When LiCaAs (Pnma) is calculated with r2SCAN+rVV10, the average volume per atom is 20.2 A^3/atom. When Tl2BaSnSe4 (#121) is calculated with DFT (r2SCAN), the average volume per atom is 31.1 A^3/atom. We ran DFT (r2SCAN) on CaTaN$_{2}$ (Fd$\bar{3}$m) and found that its ΔH$_{f}$ is -1.42 eV atom⁻¹. When CaTaN2 (R-3m) is measured, the formation enthalpy is -643.7 kJ/mol (powder, high-temperature oxide melt drop solution calorimetry). We ran r2SCAN+rVV10 on boron monosulfide (P$\bar{3}$m1) and found that its conduction-band density of states effective mass is 2.54 m0, its lightest principal electron mass is 0.37 m0, its m*$_{e}$ along the heaviest axis is 0.99 m0, its splitting between the lowest and next conduction bands at the conduction band minimum is 0.80 eV, its hole DOS mass is 1.02 m0 and its lowest hole effective mass in any crystal direction is 0.26 m0. Measurements on BS (R-3m) find a hole mass of 0.93 m_e (in the basal plane, 295 K, micro-ARPES).